DFT results

monoclinic Sr2SnO4 [P2_1/c, no. 14] | r2SCAN | formation energy -2.5 eV per atom
triclinic In4Bi2Se9 [P-1, no. 2] | LDA (remark: doubtful: it includes the strain energy of another functional's geometry) | formation energy -0.5 eV per atom
rhombohedral BiGa2FeO6 [R3, no. 146] | r2SCAN (remark: not the ground state) | formation energy -1.7 eV per atom
AuCu2Al [F-43m] | r²SCAN+rVV10 (remark: doubtful: it includes the strain energy of another functional's geometry) | formation energy -0.2 eV per atom
tetragonal Cd2GeS4 [I-42m, no. 121] | r2SCAN | formation energy -0.6 eV per atom
Zn2CuGaSe4 [Amm2] | r2SCAN | formation energy -0.7 eV per atom
tetragonal YSn2 [I4_1/amd, no. 141] | PBEsol | formation energy -0.4 eV per atom [experimental value: YSn2 (Cmcm): formation enthalpy -0.6721 eV/atom (direct isoperibol calorimetry)]
cubic Y2AuMg [Fm-3m, no. 225] | rev-vdW-DF2 | formation energy -0.4 eV per atom
tetragonal MgZrAg [P4/nmm, no. 129] | PBEsol | formation energy -0.2 eV per atom
rhombohedral Pt3AgSi6 [R-3m, no. 166] | HSE06 (remark: doubtful: it includes the strain energy of another functional's geometry) | formation energy -0.4 eV per atom
Mo2ZrVSe8 [Pmm2] | r²SCAN+D3(BJ) | formation energy -0.8 eV per atom
trigonal Ga2CuGeO5 [P3m1, no. 156] | rev-vdW-DF2 | formation energy -1.3 eV per atom